tetragonal intermetallic V$_3$Mo$_5$ (space group P4/mmm), W$_\text{V}$ (site 1 of 2), 1 in every 12 substituted; r²SCAN; substitution energy 0.2 eV
trigonal intermetallic Co$_3$PtNi$_2$ (space group P3m1); EAM (force field); min. optical phonon freq. at Γ (imag. as negative) 50.24 cm⁻¹
AgRu (space group R-3m), (11-20) surface, 5.4 Å film; r²SCAN; DOS near E$_F$ (about ±0.2 eV) 1.352 states/eV per atom
4H-ZnS (space group P6$_3$mc), W$_\text{Zn}$ (site 1 of 2), 1 in every 16 substituted; GGA-PBEsol; substitution energy 4.6 eV
cubic Ca$_6$Si$_2$NF (space group Fm$\bar{3}$m); GGA-PBEsol; formation enthalpy -1.1 eV/atom
hexagonal intermetallic Cu$_3$Zn (space group P6$_3$/mmc), (0001)-oriented surface, thickness t = 8.4 Å; GGA-PBEsol; DOS near E$_F$ (about ±0.2 eV) 0.427 states/eV per atom
trigonal Ti$_2$CN (space group P3m1); HSE; DOS near E$_F$ (about ±0.4 eV) 0.246 states/eV per atom
tetragonal indium aluminum nitride In$_4$AlN$_5$ (space group I$\bar{4}$m2), C$_\text{N}$ (site 3 of 3), 1 in every 25 substituted; r²SCAN; net spin magnetic moment per cell 1 μ_B; max. atomic spin moment m$_s$ 0.387 μ_B
monoclinic potassium iron chloride KFeCl$_4$ (space group P2$_1$/c); HSE; average volume per atom 32 A^3/atom [experiment: KFeCl4 (P21): volume = 29.37 Å³/atom (293 K, diffraction)]
orthorhombic niobium palladium silicide NbPdSi (space group Pnma), (010)-oriented surface, thickness t = 5.6 Å; HSE12s (remark: doubtful: it includes the strain energy of another functional's geometry); E$_{surf}$ 2.5 J/m^2
Cd2OS (space group Cmc21), neutral O vacancy, 32-atom cell; r²SCAN; mean radial displacement of the defect's first coordination shell (positive outward) -0.138 Å; maximum host-atom displacement 0.414 Å
monoclinic Mo$_3$VS$_7$Te (space group Pm), Sb$_\text{S}$ (site 7 of 7), 1 in every 14 substituted; SG4; DOS near E$_F$ (about ±0.4 eV) 0.366 states/eV per atom
rhombohedral Sb$_3$Se$_4$ (space group R$\bar{3}$m), V$_\text{Sb}^{0}$ (site 1 of 2), periodic cell with 49 atoms; LDA (VWN); DOS near E$_F$ (about ±0.4 eV) 0.308 states/eV per atom
Y2AgZn4Al3 (space group C222), Cd substituting for Zn (site 2 of 3), 1 in 12; GGA-PBEsol; substitution energy 0.3 eV
cubic vanadium aluminum germanide V$_6$AlGe (space group Pm$\bar{3}$); GGA-PBEsol; DOS near E$_F$ (about ±0.4 eV) 1.372 states/eV per atom; near-E$_F$ spin polarization -3.83 %; max. atomic spin moment m$_s$ 0.100 μ_B
ilmenite-type NaMnCl$_3$, Al$_\text{Mn}$, 1 in every 6 substituted; vdW-DF (remark: doubtful: it includes the strain energy of another functional's geometry); substitution energy 1.0 eV